HSE run on FeHBr4 in Cc finished: largest unsigned sphere-projected magnetic moment among iron sites = 3.88 μB, largest unsigned sphere-projected magnetic moment among bromine sites = 0.18 μB
HSE run on Sn2Ni2BaO7 in I4/mmm, no. 139 finished: largest unsigned sphere-projected magnetic moment among nickel sites = 1.70 μB
HSE run on CuPd2O5 in C2/c finished: largest unsigned sphere-projected magnetic moment among copper sites = 0.70 μB
HSE run on Ni(N2H5)2(SO4)2 in P-1 finished: largest unsigned sphere-projected magnetic moment among nickel sites = 1.73 μB
HSE run on double perovskite OsFeCa2O6 in P2_1/c, no. 14 finished: largest unsigned sphere-projected magnetic moment among iron sites = 4.00 μB, largest unsigned sphere-projected magnetic moment among osmium sites = 1.36 μB
HSE run on MoSrO3 in P4/mmm, no. 123 finished: largest unsigned sphere-projected magnetic moment among molybdenum sites = 0.97 μB
HSE run on LiNaSbCl6 in P-31c, no. 163 finished: largest unsigned sphere-projected magnetic moment among antimony sites = 0.19 μB, largest unsigned sphere-projected magnetic moment among chlorine sites = 0.11 μB
HSE run on CoLi8O6 in P6_3cm, no. 185 finished: largest unsigned sphere-projected magnetic moment among cobalt sites = 3.08 μB, largest unsigned sphere-projected magnetic moment among oxygen sites = 0.37 μB
HSE run on NiMg14CaO16 in Pmmm, no. 47 finished: largest unsigned sphere-projected magnetic moment among nickel sites = 1.68 μB
HSE run on VNa2Cs3F9 in C2/m, no. 12 finished: largest unsigned sphere-projected magnetic moment among vanadium sites = 0.78 μB
HSE run on FeSn3P6O24 in R3, no. 146 finished: largest unsigned sphere-projected magnetic moment among iron sites = 4.06 μB, largest unsigned sphere-projected magnetic moment among oxygen sites = 0.37 μB
HSE run on ScFeO3 in P6_3cm, no. 185 finished: largest unsigned sphere-projected magnetic moment among iron sites = 3.90 μB, largest unsigned sphere-projected magnetic moment among oxygen sites = 0.12 μB; vs experiment: ScFeO3 (R3c): ordered moment 3.71 μB (for Fe, 5 K, neutron powder diffraction)
HSE run on FeMoO4Cl in P4/nmm finished: largest unsigned sphere-projected magnetic moment among iron sites = 3.96 μB, largest unsigned sphere-projected magnetic moment among chlorine sites = 0.14 μB
HSE run on MoVZnO4 in C2/c, no. 15 finished: largest unsigned sphere-projected magnetic moment among molybdenum sites = 1.61 μB, largest unsigned sphere-projected magnetic moment among vanadium sites = 1.54 μB
HSE run on Fe2AcYO6 in Cm, no. 8 finished: largest unsigned sphere-projected magnetic moment among iron sites = 3.96 μB
HSE run on BaNi3C4O12 in R32, no. 155 finished: largest unsigned sphere-projected magnetic moment among nickel sites = 1.74 μB
HSE run on Ni2UO2(PO4)2 in C2/m finished: largest unsigned sphere-projected magnetic moment among nickel sites = 1.74 μB
HSE run on Na6NiO4 in Cc finished: largest unsigned sphere-projected magnetic moment among nickel sites = 1.62 μB
HSE run on Rb4V3F10 in I4/mmm finished: largest unsigned sphere-projected magnetic moment among vanadium sites = 2.29 μB
HSE run on NiBaAtO6 in C2, no. 5 finished: largest unsigned sphere-projected magnetic moment among nickel sites = 0.90 μB
HSE run on BaSr3Cu8(BO3)8 in P222 finished: largest unsigned sphere-projected magnetic moment among copper sites = 0.72 μB
HSE run on RbK2CrF6 in P21/c finished: largest unsigned sphere-projected magnetic moment among chromium sites = 2.44 μB
HSE run on MgV2O4 in Cm finished: largest unsigned sphere-projected magnetic moment among vanadium sites = 1.51 μB; vs experiment: MgV2O4 (tetragonally distorted spinel, I-4m2): ordered moment 0.47 μB (for V, neutron diffraction)
HSE run on Fe10OF19 in Amm2, no. 38 finished: largest unsigned sphere-projected magnetic moment among iron sites = 3.98 μB, largest unsigned sphere-projected magnetic moment among oxygen sites = 0.28 μB